α-MnMoO4 [C2/m] by MS2 → lattice parameter a 10.463 Å, cell length b 9.470 Å, unit-cell edge length c 7.133 Å, unit cell parameter beta 106.72 °; vs measured: a = 10.469, b = 9.516, c = 7.143 Å (single crystal, single-crystal X-ray diffraction, on the paper's own axes)
monoclinic MoF5 (molybdenum pentafluoride) [No. 12] by r2SCAN+D3 (remark: D3 may have made this false) → lattice parameter a 9.437 Å, cell length b 14.142 Å, unit-cell edge length c 4.996 Å, unit cell parameter beta 97.96 °; vs measured: a = 9.65, b = 14.245, c = 5.31 Å (293 K, powder XRD, on the paper's own axes)